crystal; space group; method; remark; result; experiment
cubic Laves phase Fe₂Zr; -; r2SCAN; metallic, and in good metals electrons carry most of the heat; "Wiedemann–Franz estimate of the electron thermal conductivity in PBEsol at 300 K 28 W m⁻¹ K⁻¹; K/G 1.58; longitudinal acoustic velocity 5.73 km/s; transverse sound velocity 3.35 km/s; average sound velocity 3.72 km/s; Debye temperature TD 450 K; minimum lattice thermal conductivity κ_min 1.1 W m⁻¹ K⁻¹"; longitudinal speed of sound = 5.674 km/s (polycrystal, 99.1% dense, ultrasonic), transverse speed of sound = 3142 m/s, or 3.142 km/s (C15 Laves, polycrystal, 0.9% porosity, ultrasonic pulse-echo), Debye temperature = 432 K (polycrystal, from elastic constants, from sound velocities)
PtMn₂Ti₃; P4/mmm, no. 123; r2SCAN; metallic, and in good metals electrons carry most of the heat; "carrier thermal conductivity at 300 K according to the Wiedemann–Franz law 62 W m⁻¹ K⁻¹; K/G 2.41; longitudinal acoustic velocity 5.90 km/s; transverse sound velocity 3.05 km/s; average sound velocity 3.41 km/s; Debye temperature TD 423 K; minimum lattice thermal conductivity κ_min 1.2 W m⁻¹ K⁻¹"; -
Zn₃Cu₂Zr; P6/mmm, no. 191; r2SCAN; metallic, and in good metals electrons carry most of the heat; "carrier thermal conductivity at 300 K according to the Wiedemann–Franz law 29 W m⁻¹ K⁻¹; K/G 1.83; longitudinal acoustic velocity 5.37 km/s; transverse sound velocity 3.02 km/s; average sound velocity 3.36 km/s; Debye temperature TD 410 K; minimum lattice thermal conductivity κ_min 1.1 W m⁻¹ K⁻¹"; -
In₅RhSc; P4/mmm, no. 123; r2SCAN; metallic, and in good metals electrons carry most of the heat; "carrier thermal conductivity at 300 K according to the Wiedemann–Franz law 48 W m⁻¹ K⁻¹; K/G 2.35; longitudinal acoustic velocity 4.07 km/s; transverse sound velocity 2.12 km/s; average sound velocity 2.37 km/s; Debye temperature TD 253 K; minimum lattice thermal conductivity κ_min 0.59 W m⁻¹ K⁻¹"; -
ThGeSe; I4/mmm; r2SCAN; metallic, and in good metals electrons carry most of the heat; "electron thermal conductivity at 300 K via the Wiedemann–Franz relation (PBEsol including spin–orbit interaction) 21 W m⁻¹ K⁻¹; K/G 1.67; longitudinal acoustic velocity 4.40 km/s; transverse sound velocity 2.54 km/s; average sound velocity 2.82 km/s; Debye temperature TD 290 K; minimum lattice thermal conductivity κ_min 0.63 W m⁻¹ K⁻¹"; -
ZrHf₄N₅; I4/m, no. 87; r2SCAN; metallic, and in good metals electrons carry most of the heat; "carrier thermal conductivity at 300 K according to the Wiedemann–Franz law 41 W m⁻¹ K⁻¹; K/G 1.73; longitudinal acoustic velocity 6.30 km/s; transverse sound velocity 3.60 km/s; average sound velocity 4.00 km/s; Debye temperature TD 525 K; minimum lattice thermal conductivity κ_min 1.5 W m⁻¹ K⁻¹"; -
AlZnRh₂; P4/mmm, no. 123; r2SCAN; metallic, and in good metals electrons carry most of the heat; "carrier thermal conductivity at 300 K according to the Wiedemann–Franz law 220 W m⁻¹ K⁻¹; K/G 1.96; longitudinal acoustic velocity 6.09 km/s; transverse sound velocity 3.36 km/s; average sound velocity 3.74 km/s; Debye temperature TD 471 K; minimum lattice thermal conductivity κ_min 1.3 W m⁻¹ K⁻¹"; -
YCu5; F-43m; r2SCAN; metallic, and in good metals electrons carry most of the heat; "carrier thermal conductivity at 300 K according to the Wiedemann–Franz law 21 W m⁻¹ K⁻¹; K/G 3.37; longitudinal acoustic velocity 4.61 km/s; transverse sound velocity 2.12 km/s; average sound velocity 2.39 km/s; Debye temperature TD 294 K; minimum lattice thermal conductivity κ_min 0.84 W m⁻¹ K⁻¹"; -
Ni2Ge; Pmmn; r2SCAN; metallic, and in good metals electrons carry most of the heat; "carrier thermal conductivity at 300 K according to the Wiedemann–Franz law 52 W m⁻¹ K⁻¹; K/G 3.07; longitudinal acoustic velocity 5.35 km/s; transverse sound velocity 2.55 km/s; average sound velocity 2.86 km/s; Debye temperature TD 375 K; minimum lattice thermal conductivity κ_min 1.1 W m⁻¹ K⁻¹"; -
NiTa₂As; P2₁/m, no. 11; r2SCAN; metallic, and in good metals electrons carry most of the heat; "carrier thermal conductivity at 300 K according to the Wiedemann–Franz law 19 W m⁻¹ K⁻¹; K/G 2.23; longitudinal acoustic velocity 5.15 km/s; transverse sound velocity 2.73 km/s; average sound velocity 3.05 km/s; Debye temperature TD 367 K; minimum lattice thermal conductivity κ_min 0.96 W m⁻¹ K⁻¹"; -
Zr2CN; P4/mmm; r2SCAN; metallic, and in good metals electrons carry most of the heat; "carrier thermal conductivity at 300 K according to the Wiedemann–Franz law 52 W m⁻¹ K⁻¹; K/G 1.35; longitudinal acoustic velocity 8.47 km/s; transverse sound velocity 5.17 km/s; average sound velocity 5.71 km/s; Debye temperature TD 731 K; minimum lattice thermal conductivity κ_min 1.9 W m⁻¹ K⁻¹"; -
Al₅Rh₄Nb; P4/mmm, no. 123; r2SCAN; metallic, and in good metals electrons carry most of the heat; "carrier thermal conductivity at 300 K according to the Wiedemann–Franz law 62 W m⁻¹ K⁻¹; K/G 1.83; longitudinal acoustic velocity 6.67 km/s; transverse sound velocity 3.75 km/s; average sound velocity 4.17 km/s; Debye temperature TD 517 K; minimum lattice thermal conductivity κ_min 1.4 W m⁻¹ K⁻¹"; -
Al₂Cu₃Y; Cmmm, no. 65; r2SCAN; metallic, and in good metals electrons carry most of the heat; "carrier thermal conductivity at 300 K according to the Wiedemann–Franz law 67 W m⁻¹ K⁻¹; K/G 1.63; longitudinal acoustic velocity 5.94 km/s; transverse sound velocity 3.45 km/s; average sound velocity 3.83 km/s; Debye temperature TD 455 K; minimum lattice thermal conductivity κ_min 1.1 W m⁻¹ K⁻¹"; -
Ga₁₂PdHo₄; Im3̄m, no. 229; r2SCAN; metallic, and in good metals electrons carry most of the heat; "carrier thermal conductivity at 300 K according to the Wiedemann–Franz law 28 W m⁻¹ K⁻¹; K/G 1.48; longitudinal acoustic velocity 4.45 km/s; transverse sound velocity 2.65 km/s; average sound velocity 2.94 km/s; Debye temperature TD 332 K; minimum lattice thermal conductivity κ_min 0.78 W m⁻¹ K⁻¹"; -
ZnIr₃; I4/mmm, no. 139; r2SCAN; metallic, and in good metals electrons carry most of the heat; "carrier thermal conductivity at 300 K according to the Wiedemann–Franz law 78 W m⁻¹ K⁻¹; K/G 2.21; longitudinal acoustic velocity 5.03 km/s; transverse sound velocity 2.67 km/s; average sound velocity 2.98 km/s; Debye temperature TD 369 K; minimum lattice thermal conductivity κ_min 0.99 W m⁻¹ K⁻¹"; -
PdBa; Cmcm, no. 63; r2SCAN; metallic, and in good metals electrons carry most of the heat; "carrier thermal conductivity at 300 K according to the Wiedemann–Franz law 20 W m⁻¹ K⁻¹; K/G 2.31; longitudinal acoustic velocity 2.84 km/s; transverse sound velocity 1.49 km/s; average sound velocity 1.66 km/s; Debye temperature TD 158 K; minimum lattice thermal conductivity κ_min 0.33 W m⁻¹ K⁻¹"; -
Ni₄YAs₂; P4₂/mnm, no. 136; r2SCAN; metallic, and in good metals electrons carry most of the heat; "carrier thermal conductivity at 300 K according to the Wiedemann–Franz law 18 W m⁻¹ K⁻¹; K/G 2.31; longitudinal acoustic velocity 5.59 km/s; transverse sound velocity 2.93 km/s; average sound velocity 3.27 km/s; Debye temperature TD 406 K; minimum lattice thermal conductivity κ_min 1.1 W m⁻¹ K⁻¹"; -
gamma-brass (Zn₈Cu₅); -; r2SCAN; metallic, and in good metals electrons carry most of the heat; "carrier thermal conductivity at 300 K according to the Wiedemann–Franz law 110 W m⁻¹ K⁻¹; K/G 1.84; longitudinal acoustic velocity 5.09 km/s; transverse sound velocity 2.86 km/s; average sound velocity 3.18 km/s; Debye temperature TD 405 K; minimum lattice thermal conductivity κ_min 1.1 W m⁻¹ K⁻¹"; Debye temperature = 433 K (calorimetric, heat capacity below 4.2 K)
TaSiAs; P4/nmm, no. 129; r2SCAN; metallic, and in good metals electrons carry most of the heat; "carrier thermal conductivity at 300 K according to the Wiedemann–Franz law 17 W m⁻¹ K⁻¹; K/G 1.55; longitudinal acoustic velocity 5.68 km/s; transverse sound velocity 3.34 km/s; average sound velocity 3.70 km/s; Debye temperature TD 437 K; minimum lattice thermal conductivity κ_min 1.1 W m⁻¹ K⁻¹"; -
CuRu₃Y₂; R3̄m, no. 166; r2SCAN; metallic, and in good metals electrons carry most of the heat; "Wiedemann–Franz estimate of the electron thermal conductivity in PBEsol at 300 K 13 W m⁻¹ K⁻¹; K/G 4.51; longitudinal acoustic velocity 4.68 km/s; transverse sound velocity 1.94 km/s; average sound velocity 2.19 km/s; Debye temperature TD 252 K; minimum lattice thermal conductivity κ_min 0.71 W m⁻¹ K⁻¹"; -
V₂La₃N₆; I4/mmm, no. 139; r2SCAN; metallic, and in good metals electrons carry most of the heat; "carrier thermal conductivity at 300 K according to the Wiedemann–Franz law 10 W m⁻¹ K⁻¹; K/G 1.87; longitudinal acoustic velocity 6.53 km/s; transverse sound velocity 3.65 km/s; average sound velocity 4.06 km/s; Debye temperature TD 504 K; minimum lattice thermal conductivity κ_min 1.3 W m⁻¹ K⁻¹"; -
niobium hemicarbide (Nb₂C); P3̄m1, no. 164; r2SCAN; metallic, and in good metals electrons carry most of the heat; "carrier thermal conductivity at 300 K according to the Wiedemann–Franz law 32 W m⁻¹ K⁻¹; K/G 2.32; longitudinal acoustic velocity 6.85 km/s; transverse sound velocity 3.59 km/s; average sound velocity 4.01 km/s; Debye temperature TD 494 K; minimum lattice thermal conductivity κ_min 1.3 W m⁻¹ K⁻¹"; Nb2C (phase not stated): Debye temperature = 411 K
Ni2CuIn; I4/mmm; r2SCAN; metallic, and in good metals electrons carry most of the heat; "carrier thermal conductivity at 300 K according to the Wiedemann–Franz law 160 W m⁻¹ K⁻¹; K/G 2.75; longitudinal acoustic velocity 5.03 km/s; transverse sound velocity 2.49 km/s; average sound velocity 2.79 km/s; Debye temperature TD 354 K; minimum lattice thermal conductivity κ_min 1.0 W m⁻¹ K⁻¹"; -
IrLaAsO; P4/nmm, no. 129; r2SCAN; metallic, and in good metals electrons carry most of the heat; "carrier thermal conductivity at 300 K according to the Wiedemann–Franz law 12 W m⁻¹ K⁻¹; K/G 1.88; longitudinal acoustic velocity 4.46 km/s; transverse sound velocity 2.49 km/s; average sound velocity 2.77 km/s; Debye temperature TD 314 K; minimum lattice thermal conductivity κ_min 0.76 W m⁻¹ K⁻¹"; -